Computed values

Crystal	Space group	System	Theory	Calculated VBM–CBM gap [eV]	lab value
LuMnO3	P63cm	-	r²SCAN+U	1.31	band gap 1.1 eV (single crystal, onset of optical conductivity)
rutile-type manganous fluoride	-	-	HSE06	4.81	band gap 9.0 eV (rutile)
orthorhombic GeS	Pnma	on the r2SCAN+rVV10 structure	evGW0	1.89	band gap 1.69 eV (orthorhombic layered, 80 K, optical absorption)
wurtzite MgTe	P63mc	on the r2SCAN+rVV10 structure	G0W0 from PBE	3.80	band gap 3.49 eV (β, wurtzite, direct)
Eu2ZnGe2OS6	P-421m	-	r²SCAN0	3.08	band gap 2.35 eV (powder, diffuse reflectance)
Ba2YGaTe5	Cmc21	on the r2SCAN+rVV10 structure	CAM-B3LYP	3.42	band gap 1.08 eV (powder, diffuse reflectance)
bismuth selenide iodide (BiSeI)	Pnma	on the r2SCAN+rVV10 structure	CAM-B3LYP	4.56	band gap 1.31 eV (single crystal, optical measurement)
szomolnokite (FeSO4·H2O)	C2/c	-	rVV10	0.58	-